Computed values

Compound & Symmetry & System & Method & Remark & Cell volume per atom [Å3/atom] & expt. \\
\hline
H$_2$NbO$_6$Ta & R3, No. 146 & - & MACE-MPA-0 (machine-learned potential) & - & 9.3 & - \\
wurtzite GaN & P6$_3$mc, No. 186 & - & LDA & - & 11.2 & volume 11.52 Å³/atom (diffraction) \\
NbCo6Ge4Si2 & P-6m2 & - & r²SCAN & - & 12.3 & - \\
AgCuIn$_4$ & I422, No. 97 & ε_[001] = +3%, uniaxial & LDA & - & 19.7 & - \\
AuGaSSe & P$\bar{6}$m2, No. 187 & - & PBE+D3(BJ) & doubtful & 24.2 & - \\
Na$_3$Pb$_2$ & C2/m, No. 12 & - & PET-OMat-S (machine-learned potential) & - & 31.7 & - \\
Pb2ZrTiO6 & Pmm2 & - & BLYP & doubtful: it relaxed to a cell whose proportions differ from the given one's by over 8% & 15.5 & - \\
CuRu & Pm$\bar{3}$m, No. 221 & - & PBEsol & - & 12.4 & - \\
D019 AlTi$_3$ & - & - & MEAM (force field) & - & 17.0 & volume 16.72 Å³/atom (300 K, diffraction) \\
HfZr2TiO8 & Cm & - & PET-OMat-S+D3(BJ) (machine-learned potential) & - & 13.6 & - \\
HAlO2 & Pnnm & - & PET-MAD-S 1.6 (machine-learned potential) & - & 6.9 & HAlO2 (Pnma): volume 7.38 Å³/atom (diffraction) \\
K2PdF4 & I4/mmm & - & PET-OMat-S (machine-learned potential) & - & 17.8 & - \\